Ba3SrNb2O9 (space group P-3m1) (+2.4% biaxial strain in the (0001) plane) was studied in PBEsol, where its V/N equals 15.7 Å^3/atom. When unstrained Ba3SrNb2O9 (P63/mmc) is measured, the volume is 16.33 Å³/atom (diffraction).
Within r²SCAN, AuCu2Al (space group Pmmm) is found to have a V/N of 13.7 Å^3/atom.
Within PBEsol, CsFr3Br4Cl4 (space group Amm2, No. 38) is found to have a V/N of 41.4 Å^3/atom.
Within HSE06+D3(BJ), GaNH2 (space group R3m) is found to have a V/N of 10.0 Å^3/atom.
Within r²SCAN, Ag2Ti3In (space group P4/mmm, No. 123) is found to have a V/N of 17.8 Å^3/atom.
Sn2Ir2Mg (space group P-3m1, No. 164) was studied in r²SCAN+SOC, where its V/N equals 18.8 Å^3/atom.
Pd2B (space group P63/mmc) was studied in r²SCAN, where its V/N equals 12.5 Å^3/atom. In the lab, Pd2B (Pnnm) shows a volume of 12.47 Å³/atom (diffraction).
ordered Sn0.4Si0.1Ge0.5 (space group R3m, No. 160) was studied in r²SCAN+SOC, where its V/N equals 27.2 Å^3/atom.